First-principles data

DSH run on Mo2SSeTe2 (Pm), neutral Te vacancy (site 1 of 2), 36-atom cell finished: theoretical largest energy gap near the Fermi level = 0.851 eV, theoretical HOMO-LUMO energy gap ΔEHL = 0.851 eV
HSE06 run on SnCl2 (C2/m), neutral Cu interstitial, 27-atom cell finished: theoretical largest energy gap near the Fermi level = 1.071 eV, net spin magnetisation per cell = 1 μB, largest atomic spin magnetic moment = 0.186 μB; vs experimental value: undoped SnCl2 (Pnma): band gap = 3.9 eV
GW (G0W0@r2SCAN) run on delafossite copper gallium oxide, Ru replacing Ga (Ru_Ga), with 25% ruthenium finished: theoretical largest energy gap near the Fermi level = 0.951 eV, theoretical HOMO-LUMO energy gap ΔEHL = 0.951 eV; vs experimental value: undoped CuGaO2 (R-3m): band gap = 2.55 eV (powder, optical absorption)
r2SCAN run on monoclinic SnPb6Se4Te3 (Cm, monoclinic), Al replacing Pb (Al_Pb) (site 3 of 6), 1 of 18 replaced finished: theoretical largest energy gap near the Fermi level = 0.630 eV, theoretical HOMO-LUMO energy gap ΔEHL = 0.000 eV
HSEsol run on YHSe2, neutral Y vacancy in a sheet, 32-atom cell finished: theoretical largest energy gap near the Fermi level = 1.097 eV, net spin magnetisation per cell = 1 μB, largest atomic spin magnetic moment = 0.149 μB
HSE06 run on FrAuSe (Cmcm) finished: theoretical largest energy gap near the Fermi level = 2.404 eV, theoretical HOMO-LUMO energy gap ΔEHL = 2.404 eV
TASK run on tetragonal ordered GaP0.5As0.25Sb0.25 (P-4m2, tetragonal), neutral As on the Ga site (As_Ga) (next to 2 P and 2 Sb), 32-atom host supercell finished: theoretical largest energy gap near the Fermi level = 0.373 eV, theoretical HOMO-LUMO energy gap ΔEHL = 0.373 eV
WC run on trigonal Pb2CaTe3 (P-3m1, trigonal), neutral He interstitial (He_i), 24-atom host supercell finished: theoretical largest energy gap near the Fermi level = 1.111 eV, theoretical HOMO-LUMO energy gap ΔEHL = 1.111 eV
r2SCANh run on monoclinic Ni3Se4O10Cl2 (C2/m, monoclinic) (remark: not the ground state) finished: theoretical largest energy gap near the Fermi level = 4.055 eV, theoretical HOMO-LUMO energy gap ΔEHL = 4.055 eV, largest atomic spin magnetic moment = 1.726 μB
HSE06 run on CaMnF6 (Fm-3m), Fe substituting for Mn, 1 in 4 (remark: doubtful: the run may have ended in a false, metastable or unconverged electronic or spin state) finished: theoretical largest energy gap near the Fermi level = 3.477 eV, theoretical HOMO-LUMO energy gap ΔEHL = 3.477 eV, net spin magnetisation per cell = 11 μB, largest atomic spin magnetic moment = 2.863 μB
vdW-DF3-opt1 run on α-arsenic telluride finished: theoretical largest energy gap near the Fermi level = 0.326 eV, theoretical HOMO-LUMO energy gap ΔEHL = 0.326 eV; vs experimental value: band gap = 1.0 eV (298 K)
HSE06 run on Mg2STe (R3m) finished: theoretical largest energy gap near the Fermi level = 2.328 eV, theoretical HOMO-LUMO energy gap ΔEHL = 2.328 eV
PBEsol run on GdNbO4 (C2/c), Cd substituting for Nb, 1 in 4 finished: theoretical largest energy gap near the Fermi level = 2.647 eV, theoretical HOMO-LUMO energy gap ΔEHL = 0.000 eV; vs experimental value: GdNbO4 (C2/c): optical gap = 4.93 eV (from a fit that allows for excitons, at an unstated temperature, by diffuse reflectance, on a powder)
HSE06 run on CdC2O4 (P21/c), B substituting for C, 1 in 8 finished: theoretical largest energy gap near the Fermi level = 2.389 eV, theoretical HOMO-LUMO energy gap ΔEHL = 2.389 eV, net spin magnetisation per cell = 1 μB, largest atomic spin magnetic moment = 0.127 μB
HSE06 run on monoclinic CdSbP (C2, monoclinic) finished: theoretical largest energy gap near the Fermi level = 0.786 eV, theoretical HOMO-LUMO energy gap ΔEHL = 0.786 eV
PBEsol0 run on monoclinic Ga4NP2As (Pm, monoclinic), neutral Ga on the P site (Ga_P) (site 2 of 2), 32-atom host supercell (remark: doubtful) finished: theoretical largest energy gap near the Fermi level = 1.050 eV, theoretical HOMO-LUMO energy gap ΔEHL = 1.050 eV
r2SCAN run on monoclinic ordered Ga0.2Al0.8As0.4Sb0.6 (Cm, monoclinic), Sn replacing Sb (Sn_Sb) (next to 4 Al), 1 of 18 replaced finished: theoretical largest energy gap near the Fermi level = 0.874 eV, theoretical HOMO-LUMO energy gap ΔEHL = 0.000 eV
SCAN+rVV10 run on orthorhombic Al5GaN6 (Amm2, orthorhombic), neutral N-site vacancy (V_N) (site 2 of 6), 48-atom host supercell finished: theoretical largest energy gap near the Fermi level = 2.140 eV, theoretical HOMO-LUMO energy gap ΔEHL = 0.540 eV
r2SCAN run on Ra2LaOsO6 (Fm-3m), neutral Ra vacancy, 30-atom cell (remark: not the ground state) finished: theoretical largest energy gap near the Fermi level = 0.330 eV, theoretical HOMO-LUMO energy gap ΔEHL = 0.000 eV
PBEsol run on corundum-type gallium oxide, vanadium replacing Ga, 1 of 16 replaced finished: theoretical largest energy gap near the Fermi level = 2.826 eV, theoretical HOMO-LUMO energy gap ΔEHL = 0.028 eV; vs experimental value: undoped Ga2O3 (α, corundum, R-3c): band gap = 5.1 eV
DD-r2SCANH run on Mn3B2O6 (Pnnm), N substituting for O (site 2 of 2), 1 in 24 (remark: not the ground state) finished: theoretical largest energy gap near the Fermi level = 2.988 eV, theoretical HOMO-LUMO energy gap ΔEHL = 2.988 eV, net spin magnetisation per cell = 59 μB, largest atomic spin magnetic moment = 4.493 μB
PBE0 run on Mg2SiO4 (Cmc21), Co substituting for Mg (6-fold site), 8.33% Co finished: theoretical largest energy gap near the Fermi level = 5.494 eV, theoretical HOMO-LUMO energy gap ΔEHL = 5.494 eV, net spin magnetisation per cell = 3 μB, largest atomic spin magnetic moment = 2.686 μB; vs experimental value: undoped Mg2SiO4 (forsterite, Pnma): band gap = 8.7 eV (300 K, normal-incidence specular reflectance)
DD-r2SCANH run on Ba3NiO4 (R-3c) finished: theoretical largest energy gap near the Fermi level = 4.111 eV, theoretical HOMO-LUMO energy gap ΔEHL = 4.111 eV, largest atomic spin magnetic moment = 1.573 μB
LDA run on hexagonal CuKS (P6_3/mmc, hexagonal), neutral K-site vacancy (V_K), 24-atom host supercell finished: theoretical largest energy gap near the Fermi level = 0.848 eV, theoretical HOMO-LUMO energy gap ΔEHL = 0.000 eV